We ran SCAN on a sheet of Ge2PBr (+2.4% uniaxial strain along a shortest lattice vector, other dimensions held) and found that its ionisation energy is 5.73 eV.
When Fe₂CoNi (space group P4/mmm, #123) is calculated with DFT-LDA, the E_f is 0.07 eV atom⁻¹.
We ran DFT-LDA on RbZn₄As₃ (space group P4/mmm, #123) ((001) plane strained biaxially by +0.75%) and found that its volume is 21.1 Å³/atom. Measurements on unstrained RbZn4As3 (P4/mmm) find a volume of 22.52 Å³/atom (200 K, diffraction).
We ran r2SCAN+SOC on CuAu₂Sb₂ (space group I4/mmm, #139) (remark: doubtful: it includes the strain energy of another functional's geometry) and found that its E_f is 0.36 eV atom⁻¹.
We ran LAK on Ge₃Sn (space group R3m, #160) (remark: doubtful: it includes the strain energy of another functional's geometry) and found that its E_f is 0.10 eV atom⁻¹.
We ran revTPSS on B11 TiCu (uniaxial strain ∥ [110]: -0.75%) and found that its calculated VBM–CBM gap is 0.00 eV.
When InBNAs (space group P3m1, #156) is calculated with DFT-LDA, the volume is 13.9 Å³/atom.
When WPdGe (space group P-62m, #189) is calculated with DFT-LDA, the volume is 14.6 Å³/atom.